First-principles data

Within PBE, bunsenite (NiO) (at 20 GPa) (remark: doubtful; without LO-TO splitting) is found to have a highest optical phonon frequency at Γ of 420 cm⁻¹. Experiment gives NiO (Fm-3m) a highest zone-centre phonon of 399 cm⁻¹ (at room temperature, by infrared reflectivity, on a single crystal).
Within SevenNet-0 (machine-learned potential), PbCdSe2 (space group R3m, #160) is found to have a volume of 34.4 Å³/atom.
Within PBEsol, CoNiB (space group Ima2, #46) (+1.6% biaxial strain in the (001) plane) is found to have a maximum first-shell Co–neighbour separation r_max of 2.720 angstrom and a strain along the (001) plane normal of -1.435 %.
AlB5N6 (space group Cm) (+2.4% biaxial strain in the (001) plane) was studied in GFN1-xTB (tight binding) (remark: doubtful), where its hole eff. mass (directional harmonic avg.) equals 2.163 mₑ.
Ni5Te8 (space group P-3m1, #164) (-0.8% biaxial strain in the (11-20) plane) was studied in PET-OMat-S (machine-learned potential), where its volume equals 21.4 Å³/atom.
Within r2SCAN, MoFe2Al (space group I4/mmm, #139) (-4.5% biaxial strain in the (001) plane) is found to have a volume of 12.9 Å³/atom.
Co2NiCu2 (space group Immm, #71) was studied in PBEsol, where its formation energy from the elements equals 0.09 eV atom⁻¹.
HfPtS4 (space group P2/m, #10) (-4.5% uniaxial strain along [001], other dimensions held) was studied in PBE+D3(BJ), where its hole eff. mass (directional harmonic avg.) equals 0.500 mₑ, its energy relative to the unstrained structure equals 14.51 meV/atom and its uniaxial stress (tension positive) equals -5.326 GPa.
Within PBE, Ti3Co3Ge2Si (space group P-6, #174) is found to have a formation energy from the elements of -0.61 eV atom⁻¹.
Within rigid-ion Morse (force field), anatase-type SnO2 (space group I41/amd) (+2% uniaxial strain along [001]) is found to have a volume of 13.4 Å³/atom. In experiments on unstrained SnO2 (P42/mnm), the volume is 11.91 Å³/atom (diffraction).
A sheet of SnS2 (+2% biaxial strain in its plane) was studied in PBEsol, where its mean nearest-neighbour distance equals 2.587 angstrom, its thickness d from the bottommost to the topmost atom equals 2.896 angstrom, its shortest Sn–neighbor distance in the first coordination shell equals 2.587 angstrom and its maximum first-shell Sn–neighbour separation r_max equals 2.587 angstrom.
CoPd2NiGe4 (space group Pm) was studied in PBEsol, where its unit-cell edge length a equals 5.560 angstrom, its unit-cell edge length b equals 3.423 angstrom, its unit cell dimension c equals 6.057 angstrom, its density equals 8.944 g/cm³, its mean nearest-neighbour distance equals 2.394 angstrom and its conventional unit-cell parameter β equals 90.12 deg.
Within PBEsol, CoSe (space group P6_3/mmc, #194) (at 3 GPa) is found to have a volume of 13.7 Å³/atom. In the lab, CoSe (P63/mmc) at ambient pressure shows a volume of 15.12 Å³/atom (diffraction).
HfW2N3 (space group P-3m1) (at 16 GPa) was studied in PBE, where its volume equals 10.3 Å³/atom.
Within PET-MAD-S 1.6 (machine-learned potential), MgZnSi (space group P-6m2, #187) (remark: doubtful: it relaxed to a cell whose proportions differ from the given one's by over 8%; without LO-TO splitting) is found to have a highest optical phonon frequency at Γ of 356 cm⁻¹.
ordered Si0.5Ge0.5 (space group Cm, #8) (+3% biaxial strain in the (001) plane) was studied in Tersoff (force field), where its energy relative to the unstrained structure equals 21.49 meV/atom and its mean in-plane stress σ_∥ (positive = tensile) equals 5.146 GPa.
Within r2SCAN, TiSiC2 (space group R3m, #160) (remark: without LO-TO splitting) is found to have a highest optical phonon frequency at Γ of 767 cm⁻¹.
ordered Sn0.5Ge0.5O2 (space group P2_1/c, #14) was studied in PBEsol, where its volume equals 10.8 Å³/atom.
Within PBEsol, NaScTi2O6 (space group P4/mmm, #123) is found to have a frequency of the lowest Γ-point optical mode (negative values denote imaginary frequencies) of -266.2 cm⁻¹.
Within MACE-MPA-0 (machine-learned potential), NaNdZr2O6 (space group Fm-3m) is found to have a frequency of the lowest Γ-point optical mode (negative values denote imaginary frequencies) of -276.1 cm⁻¹.
Within HSEsol, CaHg2SnO5 (space group P3m1) is found to have a calculated E_g (direct) of 0.331 eV.
klockmannite CuSe (-1.5% biaxial strain in the (0001) plane) was studied in PBE, where its density of states within about 0.4 eV of the Fermi energy equals 0.331 states/eV per atom, its energy relative to the unstrained structure equals 5.626 meV/atom and its mean in-plane stress σ_∥ (positive = tensile) equals -2.901 GPa.
Ge5C3 (space group P-43m, #215) (on the lattice of Si5C3) was studied in PBEsol, where its mean nearest-neighbour distance equals 1.989 angstrom and its average distance from the Ge site to its 4 nearest neighbors equals 2.050 angstrom.
LiAg2Sb (space group Fm-3m, #225) was studied in r2SCAN, where its frequency of the lowest Γ-point optical mode (negative values denote imaginary frequencies) equals 77.94 cm⁻¹.
Within PBE, In5AlP6 (space group Pm, #6) is found to have a formation energy from the elements of -0.29 eV atom⁻¹.
B2PSb (space group P3m1, #156) was studied in r2SCAN (remark: doubtful: it includes the strain energy of another functional's geometry), where its formation energy from the elements equals 0.09 eV atom⁻¹.
SnGe3O8 (space group C2/m) was studied in LDA, where its formation energy from the elements equals -2.06 eV atom⁻¹.
Within PBE+U, Na3CrB2O6 (space group P2_1/c, #14) is found to have a largest atomic spin magnetic moment of 2.910 μ_B.
ordered Mg0.5Zn0.5O (space group P3m1, #156) was studied in PBEsol, where its G_H equals 43.16 GPa, its Hill-averaged Young's modulus equals 116.8 GPa and its energy relative to the Pmn21 phase equals 0.23 meV/atom.
Within PBEsol, Ni3Cu3Sn2 (space group R-3m, #166) is found to have a density of states within about 0.2 eV of the Fermi energy of 0.436 states/eV per atom.
10H-SiC (space group P3m1, #156) (+3.6% biaxial strain in the (0001) plane) was studied in PBEsol, where its energy relative to the unstrained structure equals 45.97 meV/atom and its mean in-plane stress σ_∥ (positive = tensile) equals 18.45 GPa.
RuIrO4 (space group Cmmm) was studied in LDA, where its volume equals 10.2 Å³/atom.